DFT results

| crystal | space group | system | expt. | theory | remark | total magnetic moment per atom [μB per atom] |
|---|---|---|---|---|---|---|
| MgCrO₂ | P4/mmm | - | - | DFT-PBEsol | not the ground state | 0.52 |
| BiVSe₄ | Cm | at 2 GPa | - | r²SCAN+rVV10 | - | 0.12 |
| GdCoNi₄ | Cmmm | - | - | DFT-PBEsol | - | 1.60 |
| CrSBr | Pmmn | +1.6% uniaxial strain along [001], other dimensions held | unstrained CrSBr (orthorhombic layered van der Waals, Pmmn): saturation moment per atom = 0.9167 μB (single crystal, in a saturating field, magnetization) | rev-vdW-DF2 | - | 1.00 |
| Sr₂Co₂Ge | Fdd2 | - | - | DFT-PBE | - | 0.29 |
| MnPd | C2/m | at 12 GPa | - | DFT-PBEsol | - | 0.00 |
| AuFeOSe | Cmme | - | - | DFT-PBE | - | 0.00 |
| NaCrN2 | I-42d | +0.8% biaxial strain in the (001) plane | - | DFT-PBE | - | 0.24 |
| MoCo₂Al | Fm-3m | -3% uniaxial strain along [001] | - | DFT (r2SCAN) | - | 0.74 |
| LaRu₃Sn₂ | P6/mmm | - | - | r²SCAN+rVV10 | - | 0.26 |
| Cu₂TlSe₂O₁₀ | C2/m | -1.5% biaxial strain in the (001) plane | - | DFT (LDA) | - | 0.00 |
| TiAlI₆ | R3 | on the lattice of TiCrI6 | - | B3LYP | - | 0.12 |
| Sr₂RuSnO₆ | I4/m | +1.6% biaxial strain in the (001) plane | - | DFT-PBE | - | 0.20 |
| B2 CoSi | - | - | - | DFT (LDA) | - | 0.09 |
| Fe₃Co₂Mn | P-3m1 | - | - | DFT-PBE | - | 2.04 |
| Li₃CrFe₂O₆ | C2/m | - | - | DFT (r2SCAN) | - | 0.00 |
| CsRbCoF₄ | Pnma | - | - | PBE+U | - | 0.43 |
| Ba₂CuCrF₈ | Fmmm | +1.5% biaxial strain in the (100) plane | - | DFT-PBE | - | 0.38 |
| VO₂ | P4₂/mnm | on the lattice of NbO2 | - | revTPSS | - | 0.33 |
| VWN2Se2 | P4/mmm | - | - | DFT-PBE | - | 0.19 |
| C14 Laves phase NbFe₂ | P6₃/mmc | - | - | DFT-PBE | - | 0.74 |
| CoNi₂Si | Fm-3m | - | - | DFT-PBE | - | 0.30 |
| MnNbAs₂ | P-3m1 | +2% biaxial strain in the (0001) plane | - | DFT-PBEsol | - | 0.57 |
| Li2Ti3VO8 | P63mc | - | - | DFT (r2SCAN) | - | 0.00 |
| CoZnGe₄ | I4/mcm | - | - | DFT-PBE | - | 0.00 |
| CoPtGe₃ | Pnma | - | - | DFT-PBE | - | 0.00 |
| CdMnSb₂ | P4/nmm | - | - | AM05 | - | 0.00 |
| CoF₃ | R-3c | +5.4% shear strain between [11-20] and [0001] | - | DFT-PBE | doubtful | 0.54 |
| rhodochrosite (MnCO3) | R-3c | spins ferromagnetic | - | PBE+U | - | 1.00 |
| Ti3VO8 | P-4m2 | at 5 GPa | - | LAK | - | 0.08 |
| Rb₃Ni₂F₇ | I4/mmm | - | - | DFT (r2SCAN) | - | 0.00 |
| LuV4Sn2 | Pnnm | - | - | DFT-PBE | - | 0.30 |